Simulation summary

Formula & Space group & System & Theory & Remark & Result & lab value \\
\hline
orthorhombic In$_4$NAs$_3$ & No. 38 & - & PBEsol & - & volume per atom 25 Å^3/atom & - \\
monoclinic Sn$_2$Ge$_2$Se$_3$Te & No. 6 & +3% uniaxial strain along [010] & rVV10 & without LO-TO splitting & highest Γ-point phonon frequency 189 1/cm & - \\
tetragonal ordered CdSe$_{0.5}$Te$_{0.5}$ & No. 122 & - & PBEsol & - & volume per atom 31 Å^3/atom & - \\
tetragonal Ca$_4$HgO$_5$ & No. 87 & - & PBEsol & - & volume per atom 14 Å^3/atom & - \\
triclinic In$_2$LuAlSe$_4$S$_2$ & No. 1 & - & PBEsol & doubtful & low-frequency dielectric constant 22 & - \\
Sc3Cu2Zn & P4/mmm & - & LDA & - & volume per atom 16 Å^3/atom & - \\
rhombohedral InGeTe$_2$ & No. 166 & +3% biaxial strain in the (0001) plane & HSE06 & - & density of states N(E) averaged over approximately E$_F$ ± 0.2 eV 0.383 states/eV per atom; Fermi-surface average of v$_F$ 8.508 10⁵ m/s; strain energy E$_s$ 10.85 meV atom⁻¹; mean biaxial stress (tension positive) 2.081 GPa & - \\
Sr3Zn3BiAs2H3 & R3 & at 10 GPa & DD-r2SCANH & - & calculated bandgap energy 1.9 eV & - \\
MoRuIrO6 & P3m1 & - & mBEEF & - & E$_{form}$ -1.1 eV atom⁻¹ & - \\
cubic TiPdAuIn & No. 216 & on the lattice of TiPdCuIn & HSE06 & - & density of states N(E) averaged over approximately E$_F$ ± 0.2 eV 0.384 states/eV per atom; Fermi-surface average of v$_F$ 5.953 10⁵ m/s & - \\
hexagonal KO & No. 189 & - & PBEsol & - & volume per atom 18 Å^3/atom & KO (Cmce): volume = 19.10 Å³/atom (diffraction) \\
tetragonal Fe$_2$B & No. 140 & - & r²SCAN & - & density of states N(E) averaged over approximately E$_F$ ± 0.4 eV 0.460 states/eV per atom; spin polarization ratio near the Fermi energy -44.67 %; maximum atom-resolved spin moment 2.491 μB & ordered moment = 1.9 μB (tetragonal CuAl2-type, for Fe) \\
tetragonal HfNbCu$_2$Si$_4$ & No. 99 & - & PBEsol & - & volume per atom 14 Å^3/atom & - \\
rhombohedral LiN$_3$ & No. 166 & - & PBEsol & without LO-TO splitting & highest Γ-point phonon frequency 2277 1/cm & LiN3 (C2/m): highest zone-centre phonon = 2092 cm⁻¹ (infrared-active asymmetric azide stretch) \\
orthorhombic BaMg$_2$O$_3$ & No. 71 & - & LDA & - & calculated lowest direct band-gap energy E$_{dir}$ 3.396 eV & - \\
delafossite AgAlO$_2$ & No. 166 & -0.8% biaxial strain in the (0001) plane & PBEsol & - & volume per atom 11 Å^3/atom & unstrained AgAlO2 (P63/mmc): volume = 11.09 Å³/atom (diffraction) \\
rhombohedral TeO$_3$ & No. 167 & -1.5% biaxial strain in the (11-20) plane & r²SCAN & - & strain energy E$_s$ 5.747 meV atom⁻¹; mean biaxial stress (tension positive) -5.467 GPa & - \\
SrPbCl2I2 & P-1 & - & r2SCAN+rVV10 & - & volume per atom 36 Å^3/atom & - \\
rhombohedral Mg$_2$NiZn$_3$ & No. 166 & - & revTPSS & doubtful: it includes the strain energy of another functional's geometry & E$_{form}$ -0.2 eV atom⁻¹ & - \\
wurtzite InSb & No. 186 & -4.5% biaxial strain in the (0001) plane, other dimensions held & PET-OMAD-S (machine-learned potential) & - & minimum optical phonon frequency ω$_{min}$ at the Γ point (imaginary modes negative) 25.71 1/cm & - \\
rhombohedral Pb$_2$CdSn$_2$S$_5$ & No. 166 & - & PET-OMat-S (machine-learned potential) & - & volume per atom 25 Å^3/atom & - \\
TaSe2 & R-3m & - & rVV10 & without LO-TO splitting & highest Γ-point phonon frequency 251 1/cm & - \\
trigonal Ba$_2$CaTe$_3$ & No. 164 & - & r²SCAN & - & C$_{13}$ 23.77 GPa; C$_{33}$ 53.01 GPa; C$_{44}$ 26.61 GPa; VRH Poisson's ratio 0.253; longitudinal wave speed c$_L$ in a polycrystal 3.505 km/s; shear sound speed (polycrystalline) 2.016 km/s & - \\
In4GaP2Sb3 & R3m & +1.6% biaxial strain in the (0001) plane & vdW-DF-cx & - & strain energy E$_s$ 4.787 meV atom⁻¹; mean biaxial stress (tension positive) 1.515 GPa & - \\